First-principles data

When In2GaSn3 (space group I-4m2, #119) is calculated with PET-OMAD-S (machine-learned potential) (remark: doubtful: the cell and its end members may not have kept one structure), the mixing energy relative to GaSn and InSn in the I-4m2 structure is 11.04 meV per atom.
We ran DFT-PBE on a (010)-oriented surface of TiCoSi (space group Pnma, #62) (7.3 Å thick film) (remark: doubtful: it includes the strain energy of another functional's geometry) and found that its γ_surf is 2.56 J m⁻².
When a sheet of orthorhombic GeSe (3-layer-thick film) is calculated with PBE0@PBE, the calculated band-gap energy is 2.11 eV. Experiment gives GeSe (Pnma) a band gap of 1.26 eV (nanostructure, 4 layers, diffuse reflectance).
We ran DFT-PBEsol on the (11-20) surface of KBiS2 (space group R-3m) (12.3 Å film) and found that its E_vac − E_CBM is 2.71 eV.
When a sheet of β-GaSe (layer count 1) is calculated with DFT (LDA), the E_vac − E_CBM is 3.87 eV. As measured, GaSe (phase not stated) has an electron affinity of 3.35 eV.
When LiAlSi (space group P4/nmm, #129) is calculated with DFT-PBEsol, the lattice parameter a is 3.976 Å, the c is 6.619 Å, the volumetric mass density is 1.968 g/cm^3, the mean NN distance is 2.579 Å and the smallest interatomic separation is 2.542 Å.
We ran RPBE+D3 on CdZn3O4 (space group Amm2, #38) (remark: doubtful: it includes the strain energy of another functional's geometry) and found that its enthalpy of formation is -1.20 eV atom⁻¹.
When a (001)-oriented surface of zincospiroffite (Zn2Te3O8) (11.5 Å thick film) is calculated with SCAN, the E_vac − E_VBM is 6.12 eV.
When a (11-20)-oriented surface of CrMoCN (space group P3m1, #156) (7.0 Å thick film) is calculated with PET-OMat-S (machine-learned potential), the γ_surf is 2.12 J m⁻².
When an oxygen-for-fluorine substitution (O(F)) in cubic CaF2 (1-in-16 replacement) is calculated with SevenNet-l3i5 (machine-learned potential), the substitution energy is 4.35 eV.
When TaMoS2Te2 (space group P3m1, #156) is calculated with DFT (LDA) (remark: doubtful), the DOS within ~0.4 eV of EF is 0.457 states/eV per atom.
When the (10-10) surface of FePd (space group P63/mmc) (9.3 Å film) is calculated with DFT-PBEsol, the γ_surf is 1.78 J m⁻².
When CdZnTe2 (space group R3m, #160) is calculated with Stillinger-Weber (force field), the cell volume per atom is 31.0 Å3/atom.
We ran SevenNet-0 (machine-learned potential) on CoPtAuCu (space group Pmm2, #25) and found that its enthalpy of formation is 0.03 eV atom⁻¹.
When a (0001)-oriented surface of MnFe2 (space group P-3m1, #164) (4.8 Å thick film) is calculated with MEAM (force field), the γ_surf is 2.03 J m⁻².
When GeSiO4 (space group Pc, #7) is calculated with DFT-PBE, the smallest interatomic separation is 1.625 Å.